First-principles data

monoclinic Bi1 Nb3 O9 (space group No. 11) (carriers: electrons) was studied in HSE06 with spin-orbit coupling where it matters, at 300 K, where its density-of-states mass of the electrons in HSE06 equals 1.76 mₑ.
Interstitial Ga in Ca3Ta2O8 (space group I41/a) was studied in r2SCAN, against HSE06's band edges, where its defect's deepest level, from the nearer band edge equals 2.41 eV.
The (321) face of tetragonal Nb5 Ni4 P4 (space group No. 87) (without spin polarization) was studied in r2SCAN meta-GGA, where its surface energy equals 2.21 J/m2.
Within r2SCAN+rVV10, Sc2ZrO (space group Cmmm) is found to have a bulk modulus of 103 GPa.
hexagonal As1 Hg1 Rb1 (space group No. 194) was studied in r2SCAN meta-GGA, where its density equals 6.18 g/cm³, its energy above competing phases equals -31 meV/atom, its cohesive energy equals 1.81 eV/atom and its states at Fermi level equals 0.04 per eV per atom.
tetragonal Ba2 Cl1 In1 O3 (space group No. 129) was studied in r2SCAN meta-GGA, where its density equals 5.80 g/cm³, its energy above competing phases equals -32 meV/atom and its cohesive energy equals 4.91 eV/atom.
Within r2SCAN meta-GGA, cubic Ni2 Ta1 (space group No. 227) (without spin polarization) is found to have a volume of 12.6 Å³/atom. Measurements on Ni2 Ta1 (I4/mmm) find a volume of 13.23 Å³/atom (diffraction).
Within r2SCAN+rVV10, the (100) face of cubic Ti₂C is found to have a work function of 3.90 eV.
Within r2SCAN+rVV10, Ga2Te5 (space group C2/m) is found to have a formation energy of -0.28 eV/atom.
cubic Hf1 Pd3 (space group No. 221) was studied in r2SCAN meta-GGA, where its net magnetic moment equals 0.00 μB/atom.
Within r2SCAN+rVV10, cubic Ni6 Sc3 Zn2 (space group No. 229) is found to have a shear modulus of 66 GPa and a Young's modulus of 168 GPa.
Within HSE06 with spin-orbit coupling where it matters, at 300 K, tetragonal Cu2 Mg1 Sn1 Te4 (space group No. 121) is found to have a density-of-states mass of the holes in HSE06 of 0.67 mₑ.
tetragonal Sb1 Sn5 Te4 (space group No. 139) was studied in r2SCAN+rVV10, where its elongation of the equilibrium shape equals 1, its flatness of the equilibrium shape equals 1.13, its share of the equilibrium shape on its main form of face equals 26 %, its mean surface energy of the equilibrium shape equals 0.38 J/m², its formation energy of a 5 nm particle equals -0.118 eV per atom and its sphericity of the equilibrium shape equals 0.93.
monoclinic P8 S16 Se7 W1 Zn8 (space group No. 8) (without spin polarization) was studied in r2SCAN+D4, where its volume equals 21.4 Å³/atom.
The (0001) face of rhombohedral Pt3 Se4 (space group No. 166) was studied in RPBE, where its adsorption energy of O by RPBE equals 2.10 eV, its adsorption energy of CO by RPBE equals -0.01 eV and its adsorption energy of O less that of CO by RPBE equals 2.12 eV.
Within r2SCAN meta-GGA, orthorhombic Cl1 S1 Sc1 (space group No. 59) is found to have an electronic permittivity by r2SCAN of 5.00.
cubic MgZrF₆ (gap: HSE06, wavelength: 589, thickness: 500) was studied in r2SCAN with independent particles and HSE06's gap, at 589 nm, where its refractive index at 589 nm, if that lies below the direct gap equals 1.41 and its birefringence at 589 nm, if that lies below the direct gap equals 0.000.
ErNi4In (space group F-43m) was studied in r2SCAN meta-GGA, where its bulk modulus equals 153 GPa.
rhombohedral Ti6 Zn7 (space group No. 166) was studied in r2SCAN meta-GGA, where its volume equals 15.1 Å³/atom.
Within r2SCAN+rVV10, rhombohedral La4 N3 (space group No. 166) is found to have a net magnetic moment of 0.00 μB/atom.
tetragonal Co1 Fe3 (space group No. 123) was studied in r2SCAN meta-GGA, where its net magnetic moment equals 2.47 μB/atom. When Fe0.75Co0.25 (alloy, Im-3m) is measured, the saturation moment per atom is 2.45 μB (magnetization).
Within r2SCAN meta-GGA, the (201̄) face of monoclinic As1 Zn1 Zr2 (space group No. 11) is found to have a work function of 4.00 eV.
Within r2SCAN meta-GGA, TiV3 (space group P4/nmm) is found to have a net magnetic moment of 0.00 μB/atom.
Within DD-RSH-CAM with spin-orbit coupling, tetragonal As5 B1 O20 Pb6 (space group No. 81) is found to have a computed band gap of 5.47 eV.
monoclinic F1 O1 Ti1 (space group No. 14) was studied in r2SCAN meta-GGA, where its formation energy equals -3.39 eV/atom.
Within HSE06 hybrid DFT, AgBC4N4 (space group P-43m) is found to have a computed band gap of 5.99 eV.
Within the study of adsorption in HSE06 (starting from r2SCAN's structures), the (100) face of tetragonal As1 Nb1 O8 Pr2 (space group No. 119) is found to have an adsorption energy of OH by HSE06 of 2.27 eV.
Al6C3N2 (space group R-3m) was studied in r2SCAN meta-GGA, where its formation energy equals -0.68 eV/atom.
Within r2SCAN meta-GGA, orthorhombic Ni1 Rh2 Te2 (space group No. 72) is found to have a density of 9.93 g/cm³, an energy above competing phases of 32 meV/atom, a cohesive energy of 4.30 eV/atom and a states at Fermi level of 0.34 per eV per atom.
Within r2SCAN meta-GGA, tetragonal Cu1 In2 Li1 Se4 (space group No. 82) is found to have a bulk modulus of 46 GPa.
Within a search for surface states (r2SCAN), monoclinic As1 P3 Si2 Zn2 (space group No. 5) (remark: may differ on a face or cut of like energy) is found to have a computed reach of empty surface states into the gap of 0.59 eV, a computed reach of filled surface states into the gap of 0.00 eV and a computed part of the gap that surface states fill of 0.59 eV.
Neutral Vac_Sr in monoclinic Ag2 In1 Sr2 (space group No. 15) was studied in r2SCAN meta-GGA, where its change of the net moment by a vacancy equals 0.00 μB.